Calculated properties

| Crystal | Symmetry | Case | Functional | Calculated band gap [eV] | experimental value |
|---|---|---|---|---|---|
| ordered K₀.₅Rb₀.₅Au | No. 225 | - | HSEsol | 0.15 | - |
| zinc blende CdTe | - | +3.6% uniaxial strain along [001] | GGA-PBEsol | 0.59 | unstrained CdTe (F-43m): band gap 1.44 eV |
| Sc2InGaN4 | Pmmm | - | r²SCAN | 0.67 | - |
| InSe | - | free-standing 2D crystal, +2% biaxial strain in its plane | GGA-PBE | 1.06 | - |
| rutile (O₂Ti) | - | -2.4% uniaxial strain along [001], other dimensions held | PBE+U | 2.17 | unstrained O2Ti (rutile, P42/mnm): band gap 3.06 eV (direct) |
| CoNiS₄Sn | No. 8 | - | GGA-PBEsol | 0.00 | - |
| SrPbSn2O6 | P4/mmm | - | HSE | 3.13 | - |
| Na₂NiO₂ | No. 36 | - | AM05 | 0.60 | - |
| ordered Si₀.₅Ge₂.₅N₄ | No. 6 | - | DFT-LDA | 2.67 | - |
| Ba₂MnNiO₆ | No. 123 | - | GGA-PBEsol | 0.00 | - |
| Pb₄SnTe₆Zn | No. 164 | - | PBE0 | 1.12 | - |
| cubic BaSnO3 | Pm-3m | +2.4% biaxial strain in the (110) plane | r²SCAN | 0.95 | unstrained BaSnO3 (perovskite, Pm-3m): band gap 3.1 eV |
| CdMg₃S₂Te₂ | No. 35 | - | GGA-PBEsol | 1.30 | - |
| PdAg3 | Cmmm | - | r²SCAN | 0.00 | - |
| Hf₂O₆PbSn | No. 123 | - | GGA-PBEsol | 1.99 | - |
| zinc-blende BP | F-43m | -1.5% biaxial strain in the (111) plane | GW (G0W0@PBE) | 1.79 | unstrained BP (F-43m): band gap 2.1 eV |